Simulation summary

hexagonal GaTa2Si in P63/mmc
functional: PET-OMat-S (machine-learned potential)
formation energy: -0.04 eV per atom

rhombohedral SnY4Mg3 in R-3m
functional: PET-OMAD-S (machine-learned potential)
formation energy: -0.31 eV per atom

tetragonal RbGeTe2 in I4/mcm
functional: PET-OMat-S (machine-learned potential)
formation energy: -0.48 eV per atom

2H-MoTe2 in P63/mmc
functional: rev-vdW-DF2
formation energy: -0.25 eV per atom
lab value: MoTe2 (P21/m): formation enthalpy = -84 kJ/mol, or -0.2902 eV/atom (powder, 298.15 K, quoted from O'Hare and Hope)

Ba2Ag4Sn3Pb in P-4m2
functional: r²SCAN
formation energy: -0.40 eV per atom

orthorhombic Zn2CdSSe2 in Imm2
functional: LDA
remark: doubtful: it includes the strain energy of another functional's geometry
formation energy: -0.67 eV per atom

cubic FeGa in Pm-3m
functional: GGA-PBEsol
formation energy: -0.14 eV per atom

tetragonal Al2PdIr2MnTi2 in P-4m2
functional: r²SCAN
formation energy: -0.89 eV per atom